DFT results

LaBiTi2O6 (space group R32); MACE-MPA-0 (machine-learned potential) (remark: without LO-TO splitting); highest Γ-point phonon frequency: 547 cm^-1
orthorhombic MoHf2NbC4 (space group Cmm2, No. 35); MACE-MPA-0 (machine-learned potential) (remark: without LO-TO splitting); highest Γ-point phonon frequency: 520 cm^-1
monoclinic ordered In1.5Al0.5O3 (space group Cm, No. 8); MACE-MPA-0 (machine-learned potential) (remark: without LO-TO splitting); highest Γ-point phonon frequency: 671 cm^-1
trigonal GaBiAg2O4 (space group P-3m1, No. 164); MACE-MPA-0 (machine-learned potential) (remark: without LO-TO splitting); highest Γ-point phonon frequency: 565 cm^-1
hexagonal ordered Si0.5Ge0.5 (space group P-6m2, No. 187), -1% biaxial strain in the (10-10) plane; PBEsol (remark: without LO-TO splitting); highest Γ-point phonon frequency: 475 cm^-1 [measured: Si0.5Ge0.5 (diamond-type random alloy, Fd-3m): highest zone-centre phonon 490 cm⁻¹ (film, 300 K, Raman scattering)]
Pb2MoO5 (space group C2/m); PBEsol (remark: without LO-TO splitting); highest Γ-point phonon frequency: 898 cm^-1
omeiite (OsAs2) (space group Pnnm, No. 58), +1.5% biaxial strain in the (010) plane, other dimensions held; LDA (remark: without LO-TO splitting); highest Γ-point phonon frequency: 313 cm^-1
tetragonal ZnRe2 (space group I4/mmm, No. 139), on the lattice of Re2Al; PBE (remark: without LO-TO splitting); highest Γ-point phonon frequency: 222 cm^-1
tetragonal Sn2Co (space group I4/mcm, No. 140), +1.5% biaxial strain in the (001) plane; PET-OMat-S (machine-learned potential) (remark: without LO-TO splitting); highest Γ-point phonon frequency: 210 cm^-1
InV2CoH6 (space group Amm2); PET-OMat-S (machine-learned potential) (remark: without LO-TO splitting); highest Γ-point phonon frequency: 1704 cm^-1
trigonal Zn2Cd2S3Se (space group P3m1, No. 156); PBEsol (remark: without LO-TO splitting); highest Γ-point phonon frequency: 325 cm^-1
cubic InB3P4 (space group P-43m, No. 215); RPBE+D3 (remark: without LO-TO splitting); highest Γ-point phonon frequency: 642 cm^-1
orthorhombic CsK5S6 (space group Amm2, No. 38); PET-OMAD-S (machine-learned potential) (remark: without LO-TO splitting); highest Γ-point phonon frequency: 474 cm^-1
In6AlN7 (space group C2/m); PBE (remark: without LO-TO splitting); highest Γ-point phonon frequency: 547 cm^-1
Pb2Pd3Ge (space group R-3m); SevenNet-0 (machine-learned potential) (remark: without LO-TO splitting); highest Γ-point phonon frequency: 174 cm^-1
Ba2Zr2Ti3O12 (space group R-3); rigid-ion Morse (force field) (remark: without LO-TO splitting); highest Γ-point phonon frequency: 813 cm^-1
rhombohedral Ag4BaPSb (space group R3m, No. 160); PET-MAD-S 1.6 (machine-learned potential) (remark: without LO-TO splitting); highest Γ-point phonon frequency: 221 cm^-1
AlBCO, sheet; SevenNet-l3i5 (machine-learned potential) (remark: without LO-TO splitting); highest Γ-point phonon frequency: 1093 cm^-1
NbP (space group I41md), +3% uniaxial strain along [001]; optB88-vdW (remark: without LO-TO splitting); highest Γ-point phonon frequency: 368 cm^-1 [measured: unstrained NbP (I41md): highest zone-centre phonon 391 cm⁻¹ (single crystal, Raman at room temperature)]
monoclinic PtHfSe4 (space group P2/m, No. 10); PBE+D3(BJ) (remark: without LO-TO splitting); highest Γ-point phonon frequency: 224 cm^-1
rhombohedral PbBi2ZnO6 (space group R3, No. 146); MACE-MPA-0 (machine-learned potential) (remark: without LO-TO splitting); highest Γ-point phonon frequency: 542 cm^-1
CsCl-type FeCo, +2% biaxial strain in the (001) plane, other dimensions held; SevenNet-l3i5 (machine-learned potential) (remark: without LO-TO splitting); highest Γ-point phonon frequency: 162 cm^-1
NiSi (space group Pmmn), +1.2% biaxial strain in the (100) plane; PET-MAD-S 1.6 (machine-learned potential) (remark: without LO-TO splitting); highest Γ-point phonon frequency: 406 cm^-1 [measured: NiSi (Pnma): highest zone-centre phonon 398 cm⁻¹ (film, Raman scattering at room temperature)]
CdZnSeS (space group Pmm2), -3% biaxial strain in the (001) plane, other dimensions held; PBE (remark: without LO-TO splitting); highest Γ-point phonon frequency: 281 cm^-1
tetragonal PbCuKN2 (space group P-4m2, No. 115); PET-MAD-S 1.6 (machine-learned potential) (remark: without LO-TO splitting); highest Γ-point phonon frequency: 384 cm^-1
orthorhombic NbTiGe4 (space group Amm2, No. 38); PET-OMAD-S (machine-learned potential) (remark: without LO-TO splitting); highest Γ-point phonon frequency: 265 cm^-1
gamma-InSe (space group R3m), +1% biaxial strain in the (0001) plane, other dimensions held; PBE+D3(BJ) (remark: without LO-TO splitting); highest Γ-point phonon frequency: 218 cm^-1 [measured: unstrained InSe (gamma (layered), R3m): highest zone-centre phonon 227 cm⁻¹ (Raman)]
orthorhombic AlIn5N6 (space group Pmm2, No. 25); MACE-MPA-0 (machine-learned potential) (remark: without LO-TO splitting); highest Γ-point phonon frequency: 650 cm^-1
Ba2Si (space group Fm-3m); PBE (remark: without LO-TO splitting); highest Γ-point phonon frequency: 156 cm^-1
Al2AsSb (space group P-4m2), +1% biaxial strain in the (001) plane; MACE-MPA-0 (machine-learned potential) (remark: without LO-TO splitting); highest Γ-point phonon frequency: 305 cm^-1
CeNi4Cd (space group F-43m); PET-OMat-S (machine-learned potential) (remark: without LO-TO splitting); highest Γ-point phonon frequency: 287 cm^-1
trigonal TiHgCO (space group P3m1, No. 156), on the lattice of HgZrCO; PBEsol (remark: without LO-TO splitting); highest Γ-point phonon frequency: 688 cm^-1